{"compound": "NaCl-type rubidium hydride", "experiment": "bulk modulus = 10 GPa (powder, high-pressure X-ray diffraction)", "method": "PBE", "bulk modulus [GPa]": 11}
{"compound": "magnesium germanium nitride", "space_group": "P3m1", "method": "PET-OMAD-S (machine-learned potential)", "shear modulus (Hill average) [GPa]": 65.03, "Young's modulus (Hill average) [GPa]": 168.3, "elastic constant C11 [GPa]": 235.3, "elastic constant C12 [GPa]": 109.6, "elastic constant C13 [GPa]": 57.19, "elastic constant C33 [GPa]": 307.3}
{"compound": "vanadium arsenide", "space_group": "P6₃/mmc", "method": "TPSS", "density of states within about 0.2 eV of the Fermi level [states/eV per atom]": 0.635, "mean Fermi velocity [10⁵ m/s]": 2.262}
{"compound": "ordered AlP₀.₅As₀.₅", "space_group": "I-42d", "method": "PBEsol", "transverse speed of sound in a polycrystal [km/s]": 3.724, "elastic Debye temperature [K]": 442.8}
{"compound": "B₂AsSb", "space_group": "P-4m2", "system": "-1.5% biaxial strain parallel to (001)", "method": "PBE0", "computed band gap [eV]": 1.93}
{"compound": "MgPdBi", "space_group": "F-43m", "system": "with the lattice vectors of MgNiBi", "method": "PBEsol", "mean distance to the nearest neighbour [Å]": 2.675, "mean distance from the Pd site to its 8 nearest neighbours [Å]": 2.675}
{"compound": "silver", "space_group": "Fm-3m", "system": "at p = 5 GPa", "method": "PBE", "density of states within about 0.2 eV of the Fermi level [states/eV per atom]": 0.253, "mean Fermi velocity [10⁵ m/s]": 14.52}
{"compound": "zinc-blende GaAs", "space_group": "F-43m", "system": "at 2 GPa", "experiment": "GaAs (F-43m) at ambient pressure: volume = 22.59 Å³/atom (diffraction)", "method": "PBE", "volume [Å³/atom]": 23.0}